First-principles data

Within HSE06 hybrid DFT, neutral In on the Ga site (In_Ga) (site 1 of 2) in ordered In₀.₅Ga₀.₅N [Amm2] (32-site supercell) is found to have a calculated largest spacing between adjacent energy levels near the Fermi level of 1.372 eV and a calculated occupied-unoccupied gap of 1.372 eV. Experimentally, In0.5Ga0.5N (alloy, wurtzite, P63mc) has a band gap of 1.75 eV (film, 295 K, optical absorption).
Within B3PW91, neutral Br on the I site (Br_I) in PbCdBr₂I₂ [C2/m] (36-site supercell) is found to have a calculated largest spacing between adjacent energy levels near the Fermi level of 3.778 eV and a calculated occupied-unoccupied gap of 3.778 eV.